Calculated properties

Task: estimate the HSE result for monoclinic Nb$_4$CaNa$_2$O$_8$ (P2/c).
Answer: calculated min. direct gap 2.42 eV, density ρ 5.59 g cm⁻³ and formation energy ΔE$_{cp}$ relative to the most competing phases 9 meV atom⁻¹

Task: estimate the r2SCAN+U result for GaCrVO4Cl (C2/m).
Answer: average volume per atom 12.3 A^3/atom

Q: What does r2SCAN+U give for tetragonal GeVO$_4$ (I4$_1$md)?
A: The average volume per atom is 9.6 A^3/atom.

Task: estimate the HSE result for garnet Sm$_3$Li$_3$Te$_2$O$_{12}$.
Answer: density ρ 6.33 g cm⁻³ and formation energy ΔE$_{cp}$ relative to the most competing phases -46 meV atom⁻¹

Task: estimate the r2SCAN+rVV10 result for orthorhombic ordered InAs$_{0.6}$P$_{0.4}$ (Imm2).
Answer: K$_0$ 64 GPa

Task: estimate the r2SCAN+rVV10 result for trigonal MgLiNaTe$_2$ (P3m1).
Answer: net magnetic moment μ 0.00 μ_B/atom

Task: estimate the r²SCAN result for monoclinic Sn$_7$Ti$_6$O$_{26}$ (P2$_1$).
Answer: formation energy -2.52 eV per atom

Q: What does r2SCAN+rVV10 give for orthorhombic Ga$_2$Zn$_3$Te$_4$ (Pmm2)?
A: The calculated E$_P$ at the smallest direct gap is 0.76 eV.

Q: What does Boltzmann equation in r2SCAN+U give for Mg11NiO12 (P4/mmm) (temperature: 300, grain: 20) (remark: without scattering by spins)?
A: The κ$_l$,avg (300 K, phonon BTE, r2SCAN+U) is 31.57 W/m·K, the smallest principal value of the lattice thermal conductivity tensor at room temperature from the Boltzmann transport equation with r²SCAN+U is 29.71 W/m·K, the lattice thermal conductivity anisotropy κ$_{max}$/κ$_{min}$ at room temperature (r2SCAN+U, BTE) is 1.09 and the mean phonon thermal conductivity κ$_{ph}$ at room temperature and 20 nm grain size calculated using r2SCAN with a Hubbard U correction is 12.4 W/m·K.

Q: What does derived from AMSET without the carriers' screening of phonons (r2SCAN's bands fitted to HSE06's, with spin-orbit coupling), and from the phonons' Boltzmann equation (r2SCAN+rVV10) give for Sr3LaBi3 (P213) (temperature: 300)?
A: The peak n-type ZT at 600 K with the lattice thermal conductivity scaled from 300 K is 0.68.

Q: What does AMSET without the carriers' screening of phonons (r2SCAN's bands fitted to HSE06's, with spin-orbit coupling) give for tetragonal ZrBaN$_2$ (P4/nmm) (temperature: 300, bands: hse06, carriers: electrons, doping: 19)?
A: The AMSET electron drift mobility at room temperature is 57 cm²/Vs, the μ$_e$ (AMSET, 300 K, second-best axis) is 86 cm²/Vs, the Fröhlich scattering fraction for electrons in the impurity-free crystal at room temperature is 82 %, the inverse electron lifetime due to polar phonons in the impurity-free crystal at room temperature is 75.6 per ps, the μ$_e$ (n = 10¹⁹ cm⁻³, 300 K, AMSET) is 44 cm²/Vs and the AMSET n-type conductivity at room temperature for n = 10¹⁹ cm⁻³ is 70 S/cm.

Q: What does r2SCAN+U give for Li3Cu3Mg15Ni16TaO38 (R3)?
A: The shear modulus of elasticity is 91 GPa and the Young modulus is 232 GPa.

Q: What does HSE give for trigonal Hf$_3$TeSe$_5$ (P31m)?
A: The calculated energy band gap is 0.93 eV.

Task: estimate the AMSET without the carriers' screening of phonons (r2SCAN's bands fitted to HSE06's, with spin-orbit coupling) result for orthorhombic PbCa$_2$ (Pnma) (temperature: 600, bands: hse06, carriers: electrons, doping: 19).
Answer: Seebeck coefficient calculated with AMSET at 600 K and an electron concentration of 10¹⁹ cm⁻³ -305 μV/K

As measured, BaGaBO3F2 (P63/m) has a volume of 12.54 Å³/atom (diffraction).
Task: estimate the r2SCAN+rVV10 result for hexagonal BaGaBO$_3$F$_2$ (P6$_3$/m).
Answer: average volume per atom 12.2 A^3/atom

Task: estimate the HSE result for TlPbZrTaO6 (Pmn21).
Answer: calculated min. direct gap 3.55 eV and density ρ 9.34 g cm⁻³

Q: What does r2SCAN, from the Fermi surface give for B2 CuSc (Pm$\bar{3}$m)?
A: The average plasma frequency is 5.60 eV.

Task: estimate the r²SCAN result for Mg17Ga12 (I-43m).
Answer: K$_0$ 51 GPa

Q: What does r²SCAN give for rhombohedral MgLa$_2$SiO$_6$ (R$\bar{3}$)?
A: The density ρ is 6.40 g cm⁻³, the formation energy ΔE$_{cp}$ relative to the most competing phases is 38 meV atom⁻¹ and the cohesive energy E$_c$ is 6.57 eV per atom.

Task: estimate the r2SCAN, with independent particles result for cubic Ru$_7$Zr$_4$As$_6$ (Im$\bar{3}$m).
Answer: extinction coefficient k of the film at 365 nm 3.30 and refractive index n of the film at 365 nm 3.37

Q: What does r2SCAN+D4 give for the (01-13) surface of Y2TaC2 (P-3m1)?
A: The surface energy is 1.85 J/m2.

Task: estimate the r2SCAN+rVV10 result for monoclinic ordered NiTe$_{0.5}$S$_{1.5}$ (P2$_1$).
Answer: density ρ 5.53 g cm⁻³, formation energy ΔE$_{cp}$ relative to the most competing phases 93 meV atom⁻¹, cohesive energy E$_c$ 3.91 eV per atom and total density of states (TDOS) at E$_F$ 0.23 per eV per atom

Task: estimate the HSE result for trigonal Y$_3$LaBaSi$_3$O$_{13}$ (P$\bar{3}$).
Answer: largest principal value of the lattice thermal conductivity tensor at room temperature (HSE06) 1.64 W/m·K

Task: estimate the r²SCAN result for CaY4PtAu9 (I4mm).
Answer: density ρ 12.60 g cm⁻³, formation energy ΔE$_{cp}$ relative to the most competing phases 27 meV atom⁻¹, cohesive energy E$_c$ 4.56 eV per atom and total density of states (TDOS) at E$_F$ 0.36 per eV per atom

Q: What does r²SCAN give for tetragonal Ti$_2$LuLaO$_5$S$_2$ (I4mm)?
A: The K$_0$ is 137 GPa.

Task: estimate the GGA-PBEsol result for cubic MoZr$_5$N (Fd$\bar{3}$m).
Answer: net magnetic moment μ 0.00 μ_B/atom

Task: estimate the r²SCAN result for a (11$\bar{2}$0) slab of rhombohedral PbBaF$_6$ (R$\bar{3}$).
Answer: surface energy 0.26 J/m2

Task: estimate the r2SCAN's bands fitted to HSE06's (with spin-orbit coupling) result for triclinic ZnHg$_{11}$S$_{12}$ (P1) (temperature: 600, bands: hse06, carriers: electrons, doping: 19).
Answer: HSE06 band gap of the underlying bands, including spin–orbit coupling 2.45 eV

Q: What does r²SCAN give for monoclinic Ag$_4$SbPS$_6$ (Cm)?
A: The shear modulus of elasticity is 12 GPa and the Young modulus is 34 GPa.

Task: estimate the HSE result for orthorhombic Pd$_{10}$TlNa$_3$Se$_{12}$ (Amm2).
Answer: average volume per atom 24.0 A^3/atom

Q: What does r²SCAN give for the (10-10) surface of Nd14Cu2P6S7 (P63/mmc)?
A: The E$_{vac}$ − E$_F$ is 3.30 eV.

Q: What does r²SCAN give for orthorhombic RhGaZnO$_4$ (Imma)?
A: The calculated min. direct gap is 1.60 eV.